{"compound": "ordered Mg0.5Zn0.5Cl2", "space_group": "P2/m, #10", "method": "PBE+D3(BJ)", "lowest q = 0 optical phonon frequency ν_opt (minus sign if imaginary) [cm⁻¹]": 90.17, "mean electronic dielectric constant ε∞": 3.213, "n_avg (long-wavelength limit, mean over directions)": 1.793}
{"compound": "In2PN", "space_group": "P-4m2", "method": "DFT (PBEsol)", "lowest q = 0 optical phonon frequency ν_opt (minus sign if imaginary) [cm⁻¹]": 80.32}
{"compound": "ordered Zr0.5Ti0.5Te2", "system": "nanosheet", "method": "DFT (PBEsol)", "remark": "doubtful", "lowest q = 0 optical phonon frequency ν_opt (minus sign if imaginary) [cm⁻¹]": -92.68}
{"compound": "Cu6S5Te", "space_group": "P3m1, #156", "method": "PET-OMat-S (machine-learned potential)", "lowest q = 0 optical phonon frequency ν_opt (minus sign if imaginary) [cm⁻¹]": 23.83}
{"compound": "CuPbO2 (copper lead oxide)", "system": "nanosheet", "method": "DFT (PBE)", "lowest q = 0 optical phonon frequency ν_opt (minus sign if imaginary) [cm⁻¹]": 132.9}
{"compound": "In2GaAl2P5", "space_group": "R3m", "system": "+1.2% uniaxial strain along [1-100]", "method": "r2SCAN meta-GGA", "lowest q = 0 optical phonon frequency ν_opt (minus sign if imaginary) [cm⁻¹]": 44.85, "mean electronic dielectric constant ε∞": 8.631, "n_avg (long-wavelength limit, mean over directions)": 2.938}
{"compound": "ordered In0.75Ga0.25S", "space_group": "I-42m, #121", "method": "DFT-LDA", "lowest q = 0 optical phonon frequency ν_opt (minus sign if imaginary) [cm⁻¹]": -50.12}
{"compound": "Al4Ga2NAs5", "space_group": "P3m1, #156", "method": "PET-OMAD-S (machine-learned potential)", "lowest q = 0 optical phonon frequency ν_opt (minus sign if imaginary) [cm⁻¹]": 37.90}
{"compound": "Cu2CdTiS4 (copper cadmium titanium sulfide)", "space_group": "I-42m, #121", "system": "biaxially strained by -2.25% in the (110) plane, cell otherwise fixed", "method": "PET-MAD-S 1.6 (machine-learned potential)", "lowest q = 0 optical phonon frequency ν_opt (minus sign if imaginary) [cm⁻¹]": 47.33}
{"compound": "Ga4AlN5", "space_group": "I-4m2", "method": "DFT (PBE)", "lowest q = 0 optical phonon frequency ν_opt (minus sign if imaginary) [cm⁻¹]": 126.8, "mean electronic dielectric constant ε∞": 5.749, "n_avg (long-wavelength limit, mean over directions)": 2.398, "experimental value": "Al0.2Ga0.8N (alloy, P63mc): electronic permittivity 4.65 (film, along c, infrared reflectance fit)"}
{"compound": "ordered GaTe0.5Se0.5", "space_group": "R3m, #160", "method": "rev-vdW-DF2", "lowest q = 0 optical phonon frequency ν_opt (minus sign if imaginary) [cm⁻¹]": 48.91}
{"compound": "Nb-Mn-Co-Al compound NbMnCoAl", "space_group": "F-43m, #216", "system": "biaxially strained by -0.5% in the (001) plane", "method": "DFT (PBEsol)", "lowest q = 0 optical phonon frequency ν_opt (minus sign if imaginary) [cm⁻¹]": 221.8}
{"compound": "ordered Na0.5Li0.5FeO2", "space_group": "P2/m, #10", "method": "MACE-MPA-0 (machine-learned potential)", "lowest q = 0 optical phonon frequency ν_opt (minus sign if imaginary) [cm⁻¹]": 121.5}
{"compound": "dicesium trisulfide", "space_group": "Cmc21, #36", "system": "biaxially strained by -2% in the (010) plane", "method": "DFT (PBEsol)", "lowest q = 0 optical phonon frequency ν_opt (minus sign if imaginary) [cm⁻¹]": 27.94}
{"compound": "InSe", "space_group": "I4/mcm", "method": "DFT (PBE)", "lowest q = 0 optical phonon frequency ν_opt (minus sign if imaginary) [cm⁻¹]": -35.60}
{"compound": "trigonal BaSi2", "space_group": "P-3m1", "system": "+1.5% shear strain between [11-20] and [0001]", "method": "MACE-MPA-0 (machine-learned potential)", "lowest q = 0 optical phonon frequency ν_opt (minus sign if imaginary) [cm⁻¹]": 126.5}
{"compound": "ordered InSb0.75P0.25", "space_group": "P-43m, #215", "system": "uniaxial strain ε = -0.75% along [110]", "method": "DFT-LDA", "lowest q = 0 optical phonon frequency ν_opt (minus sign if imaginary) [cm⁻¹]": 40.53}
{"compound": "B3PAsSb", "space_group": "P3m1", "method": "DFT-LDA", "lowest q = 0 optical phonon frequency ν_opt (minus sign if imaginary) [cm⁻¹]": 108.6}
{"compound": "ordered ZnS0.5Te0.5", "space_group": "P63mc, #186", "method": "PET-OMat-S (machine-learned potential)", "lowest q = 0 optical phonon frequency ν_opt (minus sign if imaginary) [cm⁻¹]": 24.64}
{"compound": "M'-lutetium orthotantalate", "space_group": "P2/c, #13", "method": "DFT (PBEsol)", "lowest q = 0 optical phonon frequency ν_opt (minus sign if imaginary) [cm⁻¹]": 99.97, "mean electronic dielectric constant ε∞": 4.835, "n_avg (long-wavelength limit, mean over directions)": 2.199, "experimental value": "electronic permittivity 4.18 (M'-type fergusonite, P2/a, ceramic, 300 K, infrared reflectivity fit)"}
{"compound": "1T-HfS2", "space_group": "P-3m1", "method": "PBE+D3(BJ)", "lowest q = 0 optical phonon frequency ν_opt (minus sign if imaginary) [cm⁻¹]": 151.4}
{"compound": "ZnBeSeTe", "space_group": "P3m1, #156", "system": "biaxially strained by -1.5% in the (0001) plane", "method": "DFT (PBE)", "lowest q = 0 optical phonon frequency ν_opt (minus sign if imaginary) [cm⁻¹]": 61.69, "mean electronic dielectric constant ε∞": 7.270}
{"compound": "L10 NiCu", "system": "uniaxial strain ε = +3% along [100]", "method": "DFT (PBE)", "lowest q = 0 optical phonon frequency ν_opt (minus sign if imaginary) [cm⁻¹]": 194.4}
{"compound": "potassium metaarsenite", "space_group": "Pbcm, #57", "system": "biaxially strained by -1% in the (100) plane", "method": "DFT (PBEsol)", "lowest q = 0 optical phonon frequency ν_opt (minus sign if imaginary) [cm⁻¹]": 38.27, "mean electronic dielectric constant ε∞": 3.288, "n_avg (long-wavelength limit, mean over directions)": 1.813}
{"compound": "AlGa2AsSb2", "space_group": "P3m1, #156", "method": "DFT-LDA", "lowest q = 0 optical phonon frequency ν_opt (minus sign if imaginary) [cm⁻¹]": 42.61}
{"compound": "zirconium(IV) silicate", "space_group": "F-43m, #216", "method": "RPBE", "lowest q = 0 optical phonon frequency ν_opt (minus sign if imaginary) [cm⁻¹]": 42.99}
{"compound": "ordered In0.75Ga0.25Se0.75S0.25", "space_group": "P3m1, #156", "system": "at a pressure of 8 GPa", "method": "r2SCAN+rVV10", "lowest q = 0 optical phonon frequency ν_opt (minus sign if imaginary) [cm⁻¹]": 35.02}
{"compound": "Sr3HfMn2O9", "space_group": "P4/mmm", "method": "CHGNet 0.3.0 (machine-learned potential)", "remark": "not the ground state", "lowest q = 0 optical phonon frequency ν_opt (minus sign if imaginary) [cm⁻¹]": -126.7}
{"compound": "ottemannite ditin trisulfide", "system": "biaxially strained by +3% in the (010) plane", "method": "rVV10", "lowest q = 0 optical phonon frequency ν_opt (minus sign if imaginary) [cm⁻¹]": 24.82}
{"compound": "CrFeB7C", "space_group": "Pm, #6", "method": "MACE-MPA-0 (machine-learned potential)", "lowest q = 0 optical phonon frequency ν_opt (minus sign if imaginary) [cm⁻¹]": 193.2}
{"compound": "palladium ditelluride", "space_group": "P-3m1, #164", "method": "RPBE", "lowest q = 0 optical phonon frequency ν_opt (minus sign if imaginary) [cm⁻¹]": 72.01}
{"compound": "K2PdC2 (potassium palladium carbide)", "space_group": "P-3m1, #164", "system": "+2.4% uniaxial deformation along [0001], cell otherwise fixed", "method": "PET-MAD-S 1.6 (machine-learned potential)", "lowest q = 0 optical phonon frequency ν_opt (minus sign if imaginary) [cm⁻¹]": 60.28}